Mg2CdZn5Se8 in R3m | PET-OMat-S (machine-learned potential) | elastic constant C$_{44}$ 18.50 GPa | Poisson's ratio from the Hill-averaged bulk and shear moduli 0.312 | longitudinal wave velocity of the polycrystalline aggregate 4.150 km/s | transverse acoustic velocity v$_{T}$ in polycrystalline form 2.167 km/s | elastic Debye temperature θ$_{D}$ 246.2 K
In$_{7}$Cu$_{4}$Sb in No. 160 | SevenNet-0 (machine-learned potential) | elastic constant C$_{44}$ 10.21 GPa | Poisson's ratio from the Hill-averaged bulk and shear moduli 0.413 | longitudinal wave velocity of the polycrystalline aggregate 3.092 km/s | transverse acoustic velocity v$_{T}$ in polycrystalline form 1.192 km/s | elastic Debye temperature θ$_{D}$ 143.1 K
CdHgZnSe3 in P3m1 | Stillinger-Weber (force field) | elastic constant C$_{44}$ 19.76 GPa | Poisson's ratio from the Hill-averaged bulk and shear moduli 0.310 | longitudinal wave velocity of the polycrystalline aggregate 3.715 km/s | transverse acoustic velocity v$_{T}$ in polycrystalline form 1.950 km/s | elastic Debye temperature θ$_{D}$ 219.1 K
Nb$_{2}$ZrHf$_{2}$N$_{5}$ in No. 160 | PET-OMAD-S (machine-learned potential) | elastic constant C$_{44}$ 204.1 GPa | Poisson's ratio from the Hill-averaged bulk and shear moduli 0.258 | longitudinal wave velocity of the polycrystalline aggregate 6.535 km/s | transverse acoustic velocity v$_{T}$ in polycrystalline form 3.733 km/s | elastic Debye temperature θ$_{D}$ 553.5 K
platinum disulphide in No. 164 | DFT (LDA) | elastic constant C$_{44}$ 68.94 GPa
rutile hafnium dioxide | MACE-MPA-0 (machine-learned potential) | elastic constant C$_{44}$ 108.3 GPa | Poisson's ratio from the Hill-averaged bulk and shear moduli 0.289 | longitudinal wave velocity of the polycrystalline aggregate 6.175 km/s | transverse acoustic velocity v$_{T}$ in polycrystalline form 3.362 km/s | elastic Debye temperature θ$_{D}$ 478.1 K; vs lab value: HfO2 (P21/c): Debye temperature = 484 K (polycrystal, from elastic constants, from sonic-resonance elastic moduli); HfO2 (phase not stated): Poisson's ratio = 0.25 (bulk value)
gallium monoarsenide in No. 186, at the lattice parameters of InAs | DFT (r2SCAN) | elastic constant C$_{44}$ 29.28 GPa | Poisson's ratio from the Hill-averaged bulk and shear moduli 0.027 | longitudinal wave velocity of the polycrystalline aggregate 3.831 km/s | transverse acoustic velocity v$_{T}$ in polycrystalline form 2.670 km/s | elastic Debye temperature θ$_{D}$ 282.8 K; vs lab value: unstrained GaAs (F-43m): Poisson's ratio = 0.23, longitudinal speed of sound = 5.12 km/s, transverse speed of sound = 3.35 km/s (single crystal, 300 K, piezoelectrically active shear mode); unstrained GaAs (zincblende, F-43m): Debye temperature = 355 K
In$_{2}$PSb in No. 156 | PBE+D3 (remark: doubtful) | elastic constant C$_{44}$ 18.31 GPa | Poisson's ratio from the Hill-averaged bulk and shear moduli 0.305 | empirically estimated Vickers hardness 3.215 GPa | longitudinal wave velocity of the polycrystalline aggregate 3.845 km/s | transverse acoustic velocity v$_{T}$ in polycrystalline form 2.037 km/s | elastic Debye temperature θ$_{D}$ 215.9 K